## Lu₄Sc₄GaAl₇O₂₄ (space group P1̄)
HSE06 results
volume: 9.7 Å³/atom

## Ti₂RuIr₂Ge₂ (space group I4̄2d)
r²SCAN results
density: 11.25 g/cm³
energy above competing phases: 20 meV/atom
cohesive energy: 6.18 eV/atom

## rock salt LaAs, (100) facet
r²SCAN results
surface energy: 0.63 J/m2

## AlP (space group P3̄m1), (0001) facet
r2SCAN+rVV10 results
semilocal electron affinity: 4.37 eV
semilocal ionisation energy: 5.42 eV

## Ba₂ZnHfGeO₃ (space group P4/nmm)
r²SCAN results
bulk modulus: 94 GPa

## Hf7Ta2C4N5 (space group Fm-3m)
r²SCAN results
energy of formation: -1.47 eV/atom

## B₃S₄F (space group P3₁21)
HSE06 results
computed band gap: 4.10 eV

## ScAl₃F₁₂ (space group R3̄c)
r²SCAN results
volume: 11.8 Å³/atom

## Ba₃Si₄Te (space group Pnma)
HSE06 results
computed least direct gap: 2.06 eV
computed band gap with spin-orbit coupling: 1.93 eV

## η-AuSn4 (space group Ccce)
r2SCAN+rVV10 results
energy of formation: -0.01 eV/atom
expt.: AuSn4 (η, Aea2): formation enthalpy -0.0802 eV/atom (273 K)

## cubic KTaO₃
r2SCAN+rVV10 results
energy of formation: -2.98 eV/atom
expt.: formation enthalpy -1408 kJ/mol, or -2.919 eV/atom (perovskite, powder, calorimetry)

## TaNbIr (space group Cmm2)
r²SCAN results
density: 15.51 g/cm³
energy above competing phases: -18 meV/atom
cohesive energy: 7.75 eV/atom
states at Fermi level: 0.67 per eV per atom